AlN (#136), +1% biaxial strain in the (110) plane; GGA-PBEsol (remark: without LO-TO splitting); highest zone-center phonon frequency: 792 cm⁻¹ [lab value: AlN (F-43m): highest zone-centre phonon 646 cm⁻¹ (film, infrared spectroscopic ellipsometry)]
AgBiF4 (#141), +2.4% biaxial strain in the (001) plane; GGA-PBEsol; calculated band gap: 3.0 eV
ordered Zn0.4Cd0.6S0.6Te0.4 (#160); HSE; volume: 27 Å³ per atom
CuIn2 (#225); BEEF-vdW; lowest optical phonon at the zone centre (negative if imaginary): 109.8 cm⁻¹
ordered Mg0.25Cd0.75S0.5Se0.5 (#42); GGA-PBEsol; bulk modulus: 55 GPa
Ru2Co2PtNi (#123); HSEsol; calculated band gap: 0.0 eV
ordered SrCo3Al1.5Ga0.5 (#187); r²SCAN; calculated band gap: 0.0 eV
Mg2SiSe4 (#121); HSE; bulk modulus: 31 GPa
TiRu2In (#225); HISS; density of states within about 0.2 eV of the Fermi level: 0.555 states/eV per atom; mean Fermi velocity: 4.206 10⁵ m/s
VMo3 (#71); r²SCAN; lattice constant a: 4.393 Å; lattice constant b: 4.394 Å; lattice constant c: 6.214 Å; density: 9.378 g/cm³; mean distance to the nearest neighbour: 2.691 Å; mean distance from V to its 8 nearest neighbours: 2.691 Å
Nb3Ge5As (#5); HSE; volume: 16 Å³ per atom
NiAs-type TiS, -1.6% biaxial strain in the (10-10) plane; DFT-LDA; mean Fermi velocity: 2.914 10⁵ m/s; energy relative to the unstrained cell: 6.832 meV/atom; mean in-plane stress, positive in tension: -5.125 GPa
V6CuPd (#200); BEEF-vdW; density of states within about 0.2 eV of the Fermi level: 1.572 states/eV per atom
TiCuGaAl (Pmmm), on the lattice of HfCuGaAl; MS1; calculated band gap: 0.0 eV
MnCo3Ga4 (P4/mmm), +3% uniaxial strain along [001], other dimensions held; PET-OMat-S (machine-learned potential) (remark: doubtful: it relaxed to a cell whose proportions differ from the given one's by over 8%); lowest optical phonon at the zone centre (negative if imaginary): 72.78 cm⁻¹
LaPt2PdSi2 (P-3m1); GGA-PBEsol; volume: 18 Å³ per atom